Ca3Be6(B3O10)(BO3)2F (P63/m): theory against experiment

Volume. Calculations give 8.69 Å³/atom with r²SCAN. Measurements give 8.70 Å³/atom (153 K, diffraction).